{"compound": "NaUN2", "space_group": "R-3m", "method": "HSE06 hybrid DFT", "magnetization M [Bohr magnetons per atom]": 0.0}
{"compound": "NbGdN₂", "space_group": "P6₃/mmc", "method": "r2SCAN meta-GGA", "computed band-gap energy [eV]": 0.0}
{"compound": "CoNiBaO₄", "space_group": "R3̄", "method": "r2SCAN+U", "magnetization M [Bohr magnetons per atom]": 0.0}
{"compound": "U₂As", "space_group": "Pnma", "method": "r2SCAN meta-GGA", "V/N [A^3/atom]": 21}
{"compound": "KClO3", "space_group": "Pnma", "method": "DFT (PBEsol)", "V/N [A^3/atom]": 17, "expt.": "volume = 17.35 Å³/atom (296 K, diffraction)"}
{"compound": "TaCCl", "space_group": "Pmmn", "method": "r2SCAN+rVV10", "magnetization M [Bohr magnetons per atom]": 0.0}
{"compound": "AuCdCsS₂", "space_group": "Cmme", "method": "DFT (PBE)", "V/N [A^3/atom]": 30, "expt.": "volume = 27.93 Å³/atom (diffraction)"}
{"compound": "MgNaAs", "space_group": "R3̄m", "method": "an optimally tuned hybrid (PBE-based, with a spin-orbit correction)", "offset of the lowest direct gap above the band gap, calculated with the optimally tuned hybrid [eV]": 0.00}
{"compound": "AgCs₂I₂Cl₄", "space_group": "I4/mmm", "method": "r2SCAN+rVV10", "V/N [A^3/atom]": 33}
{"compound": "RuMnAgBr₆", "space_group": "P312", "method": "r2SCAN+U+rVV10", "V/N [A^3/atom]": 27}
{"compound": "PtRaLi", "space_group": "P6₃/mmc", "method": "r2SCAN meta-GGA", "magnetization M [Bohr magnetons per atom]": 0.0}
{"compound": "CdNiC₂N₂", "space_group": "P31m", "method": "r2SCAN meta-GGA", "mass density [g/cm³]": 4.46, "decomposition energy (negative if stable) [meV per atom]": 383, "cohesive energy per atom [eV/atom]": 4.74}
{"compound": "VTi₂NaO₆", "space_group": "Amm2", "method": "r2SCAN meta-GGA", "computed band-gap energy [eV]": 0.3}
{"compound": "CdBiAgSe₃", "space_group": "Cmcm", "method": "r2SCAN meta-GGA", "V/N [A^3/atom]": 24}
{"compound": "RbSbO₃", "space_group": "R3̄", "method": "r2SCAN+rVV10", "mass density [g/cm³]": 5.19, "decomposition energy (negative if stable) [meV per atom]": -47, "cohesive energy per atom [eV/atom]": 4.23}
{"compound": "TlFeCl3F", "space_group": "Amm2", "method": "r2SCAN+U+rVV10", "magnetization M [Bohr magnetons per atom]": 0.0}
{"compound": "Ge2H6BrCl", "space_group": "Cm", "method": "r2SCAN+D4", "computed band-gap energy [eV]": 4.8}
{"compound": "CaMn2", "space_group": "P63/mmc", "method": "r2SCAN meta-GGA", "V/N [A^3/atom]": 22}
{"compound": "VFe₂F₆", "space_group": "P4₂/mnm", "method": "r2SCAN+rVV10", "CBM spin splitting [eV]": 0.00}
{"compound": "BaLaAuTe3", "space_group": "Cmcm", "method": "r2SCAN+rVV10", "formation energy from the elements [eV/atom]": -1.5}
{"compound": "AgNa₂SbBr₆", "space_group": "C2/m", "method": "r2SCAN+rVV10", "magnetization M [Bohr magnetons per atom]": 0.0}
{"compound": "Cu2TiF8", "space_group": "P-1", "method": "r2SCAN+U", "site magnetic moment (max.) [μ_B]": 0.75, "net magnetization [T]": 0.00, "energy of the lowest non-ferromagnetic order relative to the ferromagnetic state [meV per magnetic atom]": -12.2}
{"compound": "SrMn2Si2", "space_group": "I4/mmm", "method": "r2SCAN meta-GGA", "mass density [g/cm³]": 4.43, "cohesive energy per atom [eV/atom]": 3.98, "DOS at EF [per eV per atom]": 0.233}
{"compound": "Y₄Ce₃O₁₂", "space_group": "P1", "method": "r2SCAN meta-GGA", "formation energy from the elements [eV/atom]": -3.8}